According to MACE-MPA-0 (machine-learned potential), the Au-Pb compound Au2Pb5 [#166] has an average volume per atom of 30 Å³ per atom. At the r2SCAN level, Ti5MoCo4 [P4/mmm] shows an average volume per atom of 13 Å³ per atom. At the LDA level, calcium iridium oxide (Ca2IrO4) [#139] shows an average volume per atom of 12 Å³ per atom. In the lab, Ca2IrO4 (P-62m) shows a volume of 11.70 Å³/atom (diffraction). According to MS1, MgCdS2 [P3m1] (+2% biaxial strain in the (10-10) plane) has an average volume per atom of 25 Å³ per atom. According to MACE-MPA-0 (machine-learned potential), rubidium lithium chromium iodide (Rb2LiCrI6) [#164] ((0001) biaxial strain, ε = -1.5%) has an average volume per atom of 39 Å³ per atom. At the MACE-MPA-0 (machine-learned potential) level, the Ti-Fe-Pt-Zn compound TiFePtZn [#216] shows an average volume per atom of 14 Å³ per atom. According to PET-MAD-S 1.6 (machine-learned potential), Mg6SnSiNF [F-43m] has an average volume per atom of 16 Å³ per atom. At the r2SCAN level, lanthanum copper gold germanide (LaCuAuGe2) [#119] shows an average volume per atom of 20 Å³ per atom. According to MACE-MPA-0 (machine-learned potential), ordered Cd0.75Hg0.25S0.5Te0.5 [#160] has an average volume per atom of 31 Å³ per atom. At the HSE06 level, SrSnO3 [R-3] shows an average volume per atom of 15 Å³ per atom. In experiments on SrSnO3 (Pnma), the volume is 13.07 Å³/atom (diffraction). According to PBEsol, LaInS2 [R-3m] (at 0.5 GPa) has an average volume per atom of 27 Å³ per atom. At the GFN1-xTB (tight binding) level, Ti3TaC2N2 [#166] shows an average volume per atom of 9 Å³ per atom. According to PET-OMat-S (machine-learned potential), RuCo4Ga3 [P4/mmm] has an average volume per atom of 12 Å³ per atom. At the PBEsol level, Heusler-type Mn3Si (remark: doubtful) shows an average volume per atom of 11 Å³ per atom. Measurements on it find a volume of 11.67 Å³/atom (diffraction). At the rev-vdW-DF2 level, molybdenum vanadium sulfide (Mo3VS8) [#187] ((0001) biaxial strain, ε = -1.5%) shows an average volume per atom of 17 Å³ per atom. According to vdW-DF2, scandium zinc antimonide (Sc2ZnSb4) [#115] ((001) biaxial strain, ε = +0.8%) has an average volume per atom of 27 Å³ per atom.